DFT results

According to mBJ, cubic SrZrO3 (Pm-3m) has a computed VBM–CBM gap of 4.3 eV. At the DFT (PBE) level, ZrSiO4 (F-43m) shows a computed VBM–CBM gap of 4.9 eV. When ZrSiO4 (I41/amd) is measured, the band gap is 7.1 eV (estimate from synchrotron-excited luminescence spectra). At the GW (G₀W₀@PBE) level, layered LiCoO2 (R-3m) shows a computed VBM–CBM gap of 1.8 eV. At the RPBE level, ZnSc2TiO6 (R3) shows a computed VBM–CBM gap of 3.3 eV. At the DFT (PBEsol) level, Hf2GeSiO8 (R3m) shows a computed VBM–CBM gap of 4.5 eV. At the DFT (PBEsol) level, Li8GeO6 (P63cm) (uniaxial [1-100] strain of +0.5%) shows a computed VBM–CBM gap of 3.6 eV. According to HSE06@PBE, BaSrZr2O6 (P4/mmm) has a computed VBM–CBM gap of 5.1 eV. At the r2SCAN meta-GGA level, Rb2SnAs2 (Ibam) (lattice fixed to that of Cs2SnAs2) shows a computed VBM–CBM gap of 1.0 eV. According to r2SCAN meta-GGA, CrP (Fm-3m) has a computed VBM–CBM gap of 0.0 eV. At the GW (G₀W₀@PBE) level, CdZnTe2 (P-4m2) shows a computed VBM–CBM gap of 1.4 eV. According to DFT (PBEsol), H4NF Ih ((0001) biaxial strain, ε_∥ = +1%, ε_⊥ = 0) has a computed VBM–CBM gap of 6.5 eV. At the GW (G₀W₀@PBE) level, zincblende CdSe shows a computed VBM–CBM gap of 1.3 eV. Measurements on it find a band gap of 1.7 eV (zincblende, 300 K).